Calculated properties

Crystal & Symmetry & Method & Theoretical VBM–CBM gap [eV] & measured \\
\hline
Y2W3O12 & C2/c & r²SCAN0 & 7.15 & - \\
CaCl$_{2}$O$_{2}$ & P$\bar{3}$m1 & r²SCAN+rVV10 & 2.15 & - \\
WSeS & P-6 & hybrid DFT (HSE06) & 1.24 & WSeS (P3m1): optical gap 1.84 eV (film, 1 layer, photoluminescence band centre) \\
wurtzite AlAs & P63mc & hybrid DFT (HSE06) & 2.39 & AlAs (cubic, F-43m): band gap 2.16 eV (indirect) \\
Ba$_{2}$MgB$_{3}$C$_{3}$O$_{9}$N$_{3}$ & R3 & hybrid DFT (HSE06) & 6.24 & - \\
In$_{7}$Se$_{2}$S$_{7}$ & P3m1 & r²SCAN+rVV10 & 0.00 & - \\
MgAgSb & F-43m & DFT (r2SCAN) & 0.65 & MgAgSb (I-4c2): band gap 0.16 eV (estimate from experiment) \\
Ba$_{6}$Sr$_{2}$Pd & Fm$\bar{3}$m & r²SCAN+rVV10 & 0.00 & - \\